Calculated properties

DFT-r2SCAN gives monoclinic AgSb3S5 (#12) (remark: has imaginary modes; without LO-TO splitting) a top optical phonon of 328 cm-1. r2SCAN+rVV10 gives orthorhombic ScAgBaSe3 (#63) (remark: without LO-TO splitting) a top optical phonon of 227 cm-1. DFT-r2SCAN gives trigonal ScAgBaF6 (#163) (remark: has imaginary modes; without LO-TO splitting) a top optical phonon of 524 cm-1. DFT-r2SCAN predicts that fluor-topaz (Al2SiO4F2) (remark: without LO-TO splitting) has a top optical phonon of 1013 cm-1. DFT-r2SCAN gives tetragonal ZnSrPF (#129) (remark: without LO-TO splitting) a top optical phonon of 337 cm-1. r2SCAN+rVV10 gives triclinic Bi2TlCl7 (#2) (remark: without LO-TO splitting) a top optical phonon of 280 cm-1. r2SCAN+U gives monoclinic V2FeSe4 (#8) (remark: without LO-TO splitting) a top optical phonon of 279 cm-1. DFT-r2SCAN predicts that cubic InSrBaSbO6 (#216) (remark: has imaginary modes; without LO-TO splitting) has a top optical phonon of 784 cm-1. DFT-r2SCAN gives monoclinic Al2GaCu3Se6 (#5) (remark: without LO-TO splitting) a top optical phonon of 373 cm-1. DFT-r2SCAN gives orthorhombic IrRu7O16 (#71) (remark: without LO-TO splitting) a top optical phonon of 710 cm-1. r2SCAN+rVV10 gives La3InSe6 (Cmc21) (remark: without LO-TO splitting) a top optical phonon of 225 cm-1. r2SCAN+rVV10 gives orthorhombic Al2BaSe2S2 (#66) (remark: without LO-TO splitting) a top optical phonon of 485 cm-1. DFT-r2SCAN gives Co3MnSe4 (P-43m) (remark: without LO-TO splitting) a top optical phonon of 277 cm-1. r2SCAN+U predicts that monoclinic Ni2P5O15 (#13) (remark: without LO-TO splitting) has a top optical phonon of 1276 cm-1. DFT-r2SCAN gives orthorhombic Pu2RbF7 (#65) (remark: has imaginary modes; without LO-TO splitting) a top optical phonon of 481 cm-1. DFT-r2SCAN gives tetragonal SnTiHfO6 (#102) (remark: without LO-TO splitting) a top optical phonon of 789 cm-1. r2SCAN+U predicts that rhombohedral UCsF6 (#148) (remark: without LO-TO splitting) has a top optical phonon of 596 cm-1. r2SCAN+U predicts that SrFe3(P2O7)2 (P21/c) (remark: without LO-TO splitting) has a top optical phonon of 1212 cm-1. r2SCAN+rVV10 predicts that monoclinic BiAsN (#8) (remark: without LO-TO splitting) has a top optical phonon of 2385 cm-1. DFT-r2SCAN predicts that Ba2PrRuO6 (C2/m) (remark: without LO-TO splitting) has a top optical phonon of 752 cm-1. r2SCAN+rVV10 predicts that orthorhombic CsLi2N3H6 (#63) (remark: has imaginary modes; without LO-TO splitting) has a top optical phonon of 3496 cm-1. DFT-r2SCAN gives monoclinic Be2TlF5 (#15) (remark: has imaginary modes; without LO-TO splitting) a top optical phonon of 1017 cm-1. DFT-r2SCAN gives hexagonal MoO3 (#191) (remark: has imaginary modes; without LO-TO splitting) a top optical phonon of 927 cm-1. In experiments on MoO3 (alpha, orthorhombic layered, Pnma), the highest zone-centre phonon is 992 cm⁻¹ (300 K, micro-Raman). r2SCAN+U gives wolframite-type MoNiO4 (remark: without LO-TO splitting) a top optical phonon of 865 cm-1. In the lab, it shows a highest zone-centre phonon of 852 cm⁻¹ (polycrystal, 295 K, Raman spectroscopy).